How well do first-principles methods describe Rb2LiGaF6 (R-3m)?

Lattice constant c. Calculations give 28.39 Å with DFT-r2SCAN. In the lab it is 28.59 Å (12L elpasolite, Cs2NaCrF6 type) and 28.563 Å (diffraction).

Lattice constant a. Calculations give 5.838 Å with DFT-r2SCAN. Measurements give 5.86 Å (12L elpasolite, Cs2NaCrF6 type).

Volume. Calculations give 14.95 Å³/atom with DFT-PBE, 13.97 Å³/atom with DFT-r2SCAN and 13.65 Å³/atom with r2SCAN+rVV10. In the lab it is 14.17 Å³/atom (diffraction).